Ni3Si4 (C2/m), (001) surface, 4.5 Å film; HISS; calculated band gap 0.00 eV
(010) Ba<sub>3</sub>Zn<sub>4</sub>Ge<sub>2</sub> surface (#12), 8.8 Å thin film; HSE06; calculated band gap 0.00 eV
Zr2TiVTe8 (C2/m); r²SCAN+rVV10; calculated band gap 0.00 eV
CN, (010) surface slab, thickness of about 11 Å, with substitution of the outermost C by Si; HSE06; calculated band gap 0.00 eV
SrAsP2 (Cm); HSE06 (remark: doubtful); calculated band gap 0.28 eV
LaYSc<sub>2</sub>O<sub>6</sub> (#31); HISS+SOC; calculated band gap 7.04 eV
BaAu2SnS4 (I222), (010) surface, 3.8 Å film; r²SCAN+SOC; calculated band gap 2.16 eV
Mg<sub>4</sub>TeS<sub>3</sub> (#8); r²SCAN; calculated band gap 2.49 eV
Cu<sub>4</sub>Ge<sub>2</sub>Te<sub>3</sub>Se<sub>3</sub> (#1); r²SCAN+D3(BJ) (remark: doubtful: the gap is so narrow that the bands may be crossed or inverted); calculated band gap 0.06 eV
Ni<sub>3</sub>Ag<sub>3</sub>Al<sub>2</sub> (#25); r²SCAN; calculated band gap 0.00 eV
ZrMnP (Pnma), (010) surface, 7.2 Å film; HSE06; calculated band gap 0.00 eV
magnesium sulfate (MgSO<sub>4</sub>) (#82), (100) face, 13.1 Å thin film; HSE06; calculated band gap 6.64 eV
Y<sub>4</sub>Al<sub>5</sub>Zn (#38); GGA-PBEsol; calculated band gap 0.00 eV
(100) K<sub>2</sub>CuNbSe<sub>4</sub> surface (#70), 7.1 Å thin film; HISS (remark: doubtful: a missing or small moment may come from starting with too little spin, or none); calculated band gap 0.32 eV
(10-10) hexagonal Ni<sub>3</sub>Sn surface, 4.5 Å thin film; PBEsol+DMFT; calculated band gap 0.00 eV [measured: bulk Ni3Sn (P63/mmc): band gap 0 eV (metallic, no gap)]
(010) SnHg<sub>3</sub>Se<sub>4</sub> surface (#31), 15.0 Å thin film; SCAN+rVV10; calculated band gap 0.85 eV